Simulation summary

tetragonal aluminium sulphide by HSE06+D3 -> volume 17.8 Å³/atom
monoclinic ordered Cs<sub>0.5</sub>Rb<sub>0.5</sub>Sc<sub>2</sub>Hf<sub>2</sub>N<sub>5</sub> (P2/m) by r2SCAN meta-GGA -> volume 13.4 Å³/atom
monoclinic CsCuHgSnS<sub>4</sub> (C2) by r2SCAN+rVV10 -> volume 28.3 Å³/atom
Zr3Os2Cd2 (I4/mmm) by DFT (PBEsol) -> volume 18.8 Å³/atom
monoclinic ordered RbIn<sub>3</sub>W<sub>0.5</sub>Mo<sub>11.5</sub>Se<sub>5</sub>S<sub>7</sub> (Pm) by r2SCAN+rVV10 -> volume 21.4 Å³/atom
1T-niobium(IV) telluride (P-3m1) by rev-vdW-DF2 -> volume 26.5 Å³/atom [measured: NbTe2 (C2/m): volume = 26.20 Å³/atom (diffraction)]
tetragonal TiGa<sub>2</sub>Ge (I4/mmm) by r2SCAN meta-GGA -> volume 15.6 Å³/atom
Ti2IrIn (I4/mmm) by r2SCAN meta-GGA -> volume 17.6 Å³/atom
trigonal NiPtGe<sub>3</sub> (P-3m1) by r2SCAN meta-GGA -> volume 16.2 Å³/atom
Zn2Ga2S5 (P21) by r2SCAN meta-GGA -> volume 20.8 Å³/atom
monoclinic niobia (Nb<sub>2</sub>O<sub>5</sub>) (P2<sub>1</sub>/c) by r2SCAN meta-GGA -> volume 12.4 Å³/atom [measured: Nb2O5 (C2/c): volume = 11.91 Å³/atom (diffraction)]
cubic Pt<sub>4</sub>HgSn<sub>7</sub> (P-43m) by BEEF-vdW -> volume 23.9 Å³/atom